First-principles data

Ba$_{2}$O$_{4}$C in Fmm2 by HSE06 => computed lowest direct bandgap 4.05 eV
ZnB₂S₄ in P2₁ by HSE06 => computed lowest direct bandgap 3.11 eV
lithium zinc vanadate in Pna2₁ by HSE06 => computed lowest direct bandgap 4.98 eV
HfS2 in P63/mmc by HSE06 => computed lowest direct bandgap 1.78 eV
TiBeN$_{2}$ in P$\bar{3}$m1 by HSE06 => computed lowest direct bandgap 3.89 eV
cotunnite (lead(II) chloride) by HSE06 => computed lowest direct bandgap 4.14 eV [lab value: band gap 4.86 eV (probably a direct gap, at an unstated temperature, from optical spectra, on microcrystals embedded in NaCl)]
chromium trioxide (CrO$_{3}$) in Ama2 by r2SCAN+U => computed lowest direct bandgap 2.46 eV [lab value: optical gap 2.0 eV]
hafnium tetrachloride (HfCl$_{4}$) in P2/c by HSE06 => computed lowest direct bandgap 5.23 eV
gallium(III) oxide (Ga$_{2}$O$_{3}$) in I4/mmm by HSE06 => computed lowest direct bandgap 2.57 eV [lab value: Ga2O3 (β, C2/m): smallest direct gap 4.9 eV (ARPES)]
potassium hexabromoplatinate (K$_{2}$PtBr$_{6}$) in P4/mnc by HSE06 => computed lowest direct bandgap 2.32 eV
gold(I) bromide (AuBr) in P4$_{2}$/ncm by HSE06 => computed lowest direct bandgap 2.53 eV
cubic ZIS in Fd$\bar{3}$m by HSE06 => computed lowest direct bandgap 2.56 eV [lab value: ZnIn2S4 (P63mc): band gap 2.46 eV (powder, diffuse reflectance)]
Tl$_{6}$Se$_{2}$IBr in Pmn2$_{1}$ by HSE06+D3 => computed lowest direct bandgap 1.61 eV, theoretical density 8.25 g/cm3, energy relative to competing phases 29 meV per atom
LaAgOS in P4/nmm by r2SCAN => computed lowest direct bandgap 1.77 eV
LuSF in R-3m by HSE06 => computed lowest direct bandgap 4.50 eV, theoretical density 6.73 g/cm3 [lab value: LuSF (hexagonal β, P63/mmc): density 6.73 g/cm³ (X-ray density)]
tantalum borate (TaBO$_{4}$) in I4$_{1}$/amd by HSE06 => computed lowest direct bandgap 5.29 eV
Sm$_{4}$N$_{2}$Se$_{3}$ in C2/m by HSE06 (remark: 4f levels left out) => computed lowest direct bandgap 2.13 eV
AlGa$_{2}$P$_{3}$ in Cmc2$_{1}$ by HSE06 => computed lowest direct bandgap 2.51 eV
Zn$_{2}$HgF$_{6}$ in P$\bar{3}$1m by HSE06 => computed lowest direct bandgap 4.34 eV
RbCsH$_{2}$ in P4/mmm by HSE06 => computed lowest direct bandgap 3.86 eV
BaNaH$_{3}$ in Imma by HSE06 => computed lowest direct bandgap 3.42 eV
spinel Rh$_{2}$MgO$_{4}$ by r2SCAN+rVV10 => computed lowest direct bandgap 1.57 eV
LiMnO4 in Cmcm by HSE06 => computed lowest direct bandgap 2.64 eV
HgSeSO$_{7}$ in P2$_{1}$/c by HSE06+D3 => computed lowest direct bandgap 4.09 eV, theoretical density 4.95 g/cm3, energy relative to competing phases 83 meV per atom
CaSnN2 in R-3m by HSE06 => computed lowest direct bandgap 2.83 eV [lab value: band gap 2.3 eV (UV-vis diffuse reflectance)]
marshite (copper iodide) by HSE06 => computed lowest direct bandgap 2.71 eV [lab value: band gap 3.1 eV (zincblende)]
Li$_{4}$S$_{2}$O$_{4}$ in C2 by r2SCAN => computed lowest direct bandgap 4.72 eV
La6ThO10(O2) in C2/m by HSE06 => computed lowest direct bandgap 5.38 eV
VBiPbO$_{5}$ in C2/m by HSE06 => computed lowest direct bandgap 3.82 eV
InPbCl$_{7}$ in C2/m by HSE06 => computed lowest direct bandgap 2.56 eV
SnPbF$_{6}$ in R$\bar{3}$ by HSE06 => computed lowest direct bandgap 7.06 eV
Si3As2I3 in P312 by HSE06+D3 => computed lowest direct bandgap 2.02 eV, theoretical density 4.02 g/cm3, energy relative to competing phases 26 meV per atom